Calculated properties

With Meep, on r2SCAN, we obtain for In3S4 [Fd-3m] a 365 nm extinction ratio as a wire-grid polarizer of 10.2 dB and a TM transmittance of the wire-grid polarizer at 365 nm of 80 %.

Calculations on TiZrN [Pmmn] with r2SCAN yield a shear modulus of elasticity of 93.2 GPa and a modulus of elasticity in tension of 235 GPa.

Calculations on ZnAlPSe [Pmm2] with HSE06 with spin-orbit coupling where it matters, at 300 K yield a hole density-of-states effective mass (HSE06) of 0.95 m₀.

Calculations on Ir2YSi2 [I4/mmm] with r2SCAN, with independent particles yield a k_film(193 nm) of 1.97, a real part of the film's complex refractive index at 193 nm of 2.02 and a thickness giving an optical density (OD) of 3 at a wavelength of 193 nm of 53 nm.

Calculations on an ordered CdTe0.25Se0.75(100) slab [P-43m] with r2SCAN+rVV10 yield a surface formation energy of 0.52 J m-2.

With HSE06, we obtain for AlScO3 [P63cm] a mean atomic volume of 10.2 Å3/atom. When AlScO3 (Pnma) is measured, the volume is 9.30 Å³/atom (293 K, diffraction).

With r2SCAN, we obtain for GaScO3 [P63cm] a high-frequency dielectric constant of 4.17, a lowest zone-centre optical mode frequency of 115 cm⁻¹ and a highest zone-centre vibrational frequency including the LO shift of 734 cm⁻¹.

Calculations on Pt4Ir5 [I4/mmm] with r2SCAN yield an incompressibility of 323 GPa.

Calculations on HfSr2O4 [P42/ncm] (temperature: 300) with HSE06 yield a κ_ph at room temperature along the most thermally conductive direction, from the BTE at the HSE06 level of 2.67 W/mK, a directionally averaged lattice thermal conductivity κ_L of the isotopically pure crystal at room temperature from the HSE06 phonon BTE of 2.25 W/mK, a 4-phonon scattering normalised by total scattering for heat-transporting modes at room temperature (phonon Boltzmann equation, HSE06 hybrid DFT) of 12.1 %, a thermal-conductivity-weighted median phonon mean free path at room temperature from HSE06 BTE calculations of 6.0 nm, a lattice contribution to the a-axis thermal conductivity at room temperature (HSE06 + BTE) of 2.67 W/mK and a BTE-calculated LTC along the b axis at room temperature using HSE06 of 2.67 W/mK.

Calculations on a Pt3YSi(001) slab [P4mm] with r2SCAN yield a surface formation energy of 1.47 J m-2.

With r2SCANh, we obtain for antifluorite Li2O a mean atomic volume of 7.9 Å3/atom. Experiment gives it a volume of 8.18 Å³/atom (diffraction).

With HSE06, we obtain for Ba3Si6O9N4 [P3] a computed direct gap E_g^dir of 6.33 eV.

With an independent-particle absorption spectrum (r2SCAN, shifted to HSE06's gap), we obtain for GaCdSbTe [Pmn21] (gap: HSE06, wavelength: 589, thickness: 500) a computed blueshift of the optical absorption onset from the electronic band gap of 0.14 eV, a n(589 nm) of 3.92 and a Δn at 589 nm of 0.107.

With G0W0 from r2SCAN, we obtain for Al12SrO19 [P63/mmc] a computed direct–fundamental quasiparticle gap difference (G₀W₀, electron–hole interaction neglected) of 0.00 eV.

With r2SCAN+rVV10, we obtain for Y2GeAs [Cmcm] a mean atomic volume of 23.6 Å3/atom.

With r2SCAN, we obtain for Th2Mn2C3 [C2/m] a mean atomic volume of 14.9 Å3/atom.